First-principles data

[rev-vdW-DF2] 2H-WSe₂, (0001)-plane biaxial strain: -0.75%: harmonic average of the effective mass of holes over crystal directions = 0.940 m_0, elastic strain energy = 1.722 meV atom⁻¹, mean in-plane normal stress in the tension-positive convention = -1.733 GPa [measured: WSe2 (monolayer, P63/mmc): hole mass = 0.45 m_e (monolayer, temperature dependence of Shubnikov-de Haas oscillation amplitude)]
[SevenNet-l3i5 (machine-learned potential)] cubic Ni₃Pd (Fm3̄m, #225): volume = 12.0 Å³/atom